* Ti3ZnN (Pm-3m, no. 221): r2SCAN meta-GGA incompressibility 174 GPa
* ZrS3 (P21/m), (001) surface: band alignment (HSE06, as a correction to r2SCAN+rVV10) energy difference E_C − E(H⁺/H₂) at pH 7 (HSE06, vacuum scale) -0.57 eV, band-edge overpotential for oxygen evolution χ(O₂) at pH 7 (HSE06) 1.22 eV, min(HER margin, OER margin) at pH = 7 (HSE06, most stable surface) -0.57 eV
* Ra4CaHf5O15 (R-3m): r2SCAN meta-GGA incompressibility 169 GPa
* Sc2Ti2O7 (Fd-3m, no. 227): r2SCAN meta-GGA cell volume per atom 10.7 Å³/atom
* Fe3Al2Ge (C2/m, no. 12), transition: Néel: r2SCAN disordered spins mean-field Néel temperature T_N from disordered spin configurations 754 K
* CsSrP (Pnma): derived from HSE06, and from the study of doping limits (r2SCAN, against HSE06's band edges) energy difference between the n-type and p-type doping limits 1.67 eV
* PdSe (P42/mbc, no. 135), silver in an interstitial position: a hydrogen-like model (on r2SCAN's band mass) (remark: a hydrogen-like estimate) donor ionization energy 0.01 eV, ionisation energy of the defect's deepest level with respect to the closer band edge 0.01 eV
* SrLaCuSe3 (Pnma, no. 62): r2SCAN meta-GGA cell volume per atom 25.3 Å³/atom
* Rb2AgVS4 (Fddd, no. 70): r2SCAN+rVV10 cell volume per atom 27.4 Å³/atom [experiment: volume = 28.16 Å³/atom (diffraction)]
* Sc2Ni3Ru (P63/mmc, no. 194): r2SCAN meta-GGA formation enthalpy -0.46 eV atom⁻¹
* Dy2Se3 (Pnma): HSE06+D3 cell volume per atom 23.1 Å³/atom
* HfTa3C2 (P-3m1, no. 164): r2SCAN meta-GGA shear modulus of elasticity 94 GPa, E 249 GPa
* W (Im-3m), (211) surface: r2SCAN meta-GGA γ_surf 3.73 J/m2 [experiment: W (Im-3m): mean surface energy = 2.8 J/m² (crystal-vapor)]
* Mn3Fe13 (Amm2): r2SCAN meta-GGA ρ_calc 7.65 g/cm³, formation energy with respect to competing phases 76 meV per atom, cohesive energy (E_coh) 4.32 eV atom⁻¹, density of states at the Fermi level 0.73 per eV per atom
* Cd2SiO4 (Pnma, no. 62): r2SCAN+rVV10 magnetic moment 0.00 μ_B/atom
* Y2Cd3In3 (Pmmm, no. 47): DFT (PBEsol) shear modulus of elasticity 39 GPa, E 97 GPa
* MoSb7As24Te48 (Cm): r2SCAN+rVV10 (remark: the magnetic order is undecided) magnetic moment 0.04 μ_B/atom
* YFeB2 (Pnma, no. 62): r2SCAN meta-GGA magnetic moment 0.00 μ_B/atom
* As4S4 (C2/c, no. 15): HSE06 hybrid DFT calculated E_g (direct) 2.53 eV
* DyMn2O5 (Pbam, no. 55), oxygen interstitial: r2SCAN+U (remark: 4f moments left out) binding energy of a single interstitial O atom -0.87 eV, relaxation volume Ω_rel of an interstitial oxygen atom 3.4 Å³, Δμ_tot of the cell upon incorporation of a single O atom 2 μ_B, magnitude of the relaxation volume of a single O interstitial 3.39 Å³
* SrZn2P2 (P-3m1), (10-11) surface: r2SCAN+rVV10 E_vac − E_CBM (semilocal DFT) 2.62 eV, semilocal ionisation potential IP = E_vac − E_V 3.66 eV [experiment: SrZn2P2 (P-3m1): ionisation energy = 5 eV (powder, photoelectron yield spectroscopy)]
* Mn5Ga6 (C2/m, no. 12), NM calculation: r2SCAN meta-GGA cell volume per atom 13.0 Å³/atom
* MgCd2Se2S (Cmc21, no. 36): HSEsol cell volume per atom 26.0 Å³/atom
* TlV4O10 (C2/m, no. 12): r2SCAN meta-GGA cell volume per atom 13.5 Å³/atom [experiment: volume = 13.49 Å³/atom (diffraction)]